Calculated properties

YTaO4 (P-4m2), at 5 GPa by GW (G₀W₀@LDA) -> calculated min. direct gap 4.398 eV; vs measured: YTaO4 (C2/c) at ambient pressure: band gap 5.0 eV (transmittance)
Pt2 S6 V1 (C2/m, no. 12) by r2SCAN+rVV10 (remark: doubtful: it includes the strain energy of another functional's geometry) -> formation energy from the elements -0.62 eV/atom
Ca1 Cu3 Si2 (P6/mmm, no. 191) by hybrid DFT (HSE06) -> DOS near EF (about ±0.2 eV) 0.302 states/eV per atom
InGaP2 (P3m1), -1.5% biaxial strain in the (0001) plane by GLLB-SC -> directional harmonic mean hole mass ⟨1/mh*⟩⁻¹ 0.268 m_0
O4 Pb3 (Pbam, no. 55), ε_biax = -1% in the (001) plane by DFT (r2SCAN) -> mean atomic volume 16.8 Å³ per atom; vs measured: unstrained O4 Pb3 (P42/mbc): volume 18.20 Å³/atom (293 K, diffraction)
As3 In7 N1 P3 (R3m, no. 160) by MACE-MPA-0 (machine-learned potential) -> mean atomic volume 26.2 Å³ per atom
Ba3Bi2Sb4 (C2/c) by DFT (r2SCAN) (remark: doubtful: it includes the strain energy of another functional's geometry) -> formation energy from the elements -0.74 eV/atom
Br2 Sn1 (P42/mnm, no. 136) by PET-MAD-S 1.6 (machine-learned potential) (remark: doubtful: it includes the strain energy of another functional's geometry) -> relative energy vs. the Pnma polymorph 32.33 meV atom⁻¹